First-principles data

formula; symmetry; case; method; result; measured
BeF2; P6222; -; DFT-r2SCAN; lattice constant a 4.864 Å; a = 4.9, c = 5.38 Å (diffraction)
GaB2P3; P21; Zn dopant on a Ga site (ZnGa), site fraction 1/4; DFT-PBE; "lattice constant a 3.301 Å; lattice constant b 5.670 Å; lattice constant c 9.283 Å; mean distance from the doped site to its 4 nearest neighbours 2.304 Å; change in volume per atom -1.081 %"; -
LiNbO3-type SnZnO3; -; -; DFT-PBEsol; "lattice constant a 5.287 Å; lattice constant c 14.03 Å; density 6.811 g/cm³; mean distance to the nearest neighbour 2.010 Å; mean distance from Sn to its 6 nearest neighbours 2.082 Å"; a = 5.262, c = 14.003 Å (powder)
FeLiP; P4/nmm; -; DFT-PBE; "lattice constant a 3.699 Å; lattice constant c 5.895 Å"; a = 3.694, c = 6.045 Å (tetragonal Cu2Sb type, powder X-ray diffraction)
BiIn2Pd2; P3m1; Pb dopant on an In site (PbIn) (site 4 of 4), 25% Pb substitution; DFT-r2SCAN; "lattice constant a 4.706 Å; lattice constant c 11.71 Å; mean distance from the doped site to its 6 nearest neighbours 2.881 Å; change in volume per atom 2.698 %"; -
MoSe2; -; Fe dopant on a Mo site (FeMo) in a sheet, in-plane biaxial strain ε = +0.5%, substitution fraction 1/12; DFT-PBEsol; "lattice constant a 3.283 Å; height between the outermost atoms 3.335 Å; mean distance from the doped site to its 6 nearest neighbours 2.399 Å; change in area per atom 0.000 %"; -
6H-ZnS; P63mc; -; DFT (LDA); "lattice constant a 3.734 Å; lattice constant c 18.33 Å"; a = 3.82, c = 18.71 Å (6H)
Mg2Cd2ZnHgTe6; C2; -; DFT-r2SCAN; "lattice constant a 6.457 Å; lattice constant b 19.32 Å; lattice constant c 6.460 Å"; -
In5AlAs6; Cm; Se substituting for As (site 5 of 6), 1 in 18; DFT-PBEsol; "lattice constant a 14.15 Å; lattice constant b 4.266 Å; lattice constant c 12.06 Å; mean distance from the doped site to its 4 nearest neighbours 2.686 Å; change in volume per atom 0.893 %"; -
In3P2As; Cm; -; DFT-r2SCAN; "lattice constant a 15.65 Å; lattice constant b 4.217 Å; lattice constant c 10.06 Å; β of the conventional cell 105.7 °"; -
GeTiO3; -; Li dopant on a Ge site (LiGe) in a sheet, site fraction 1/6; DFT-PBEsol; "lattice constant a 5.017 Å; height between the outermost atoms 4.039 Å; mean distance from the doped site to its 3 nearest neighbours 1.913 Å; change in area per atom 1.415 %"; -
LiMgVO4; Cmcm; P substituting for O (4-fold site), 1 in 16; DFT-PBE; "lattice constant a 5.891 Å; lattice constant b 8.731 Å; lattice constant c 6.359 Å; mean distance from the doped site to its nearest neighbour 2.199 Å; change in volume per atom 5.714 %"; -
CuPt-ordered GaInSb2; R3m; -; DFT-PBE; "lattice constant a 4.546 Å; lattice constant c 22.31 Å"; -
NbTiSi2; Immm; Mo dopant on a Nb site (MoNb), site fraction 1/8; DFT-PBE; "lattice constant a 3.555 Å; lattice constant b 4.540 Å; lattice constant c 7.532 Å; mean distance from the doped site to its 12 nearest neighbours 2.782 Å; change in volume per atom -0.674 %"; -
GeSi4; C2/m; As dopant on a Ge site (AsGe), site fraction 1/6; DFT-PBEsol; "lattice constant a 6.708 Å; lattice constant b 3.867 Å; lattice constant c 15.90 Å; mean distance from the doped site to its 4 nearest neighbours 2.421 Å; change in volume per atom -0.372 %"; -
AlScO3; R3c; -; DFT-PBEsol; "lattice constant a 5.070 Å; lattice constant c 13.14 Å; density 4.085 g/cm³; mean distance to the nearest neighbour 1.913 Å; mean distance from Sc to its 6 nearest neighbours 2.126 Å"; AlScO3 (perovskite, Pnma): density 4.28 g/cm³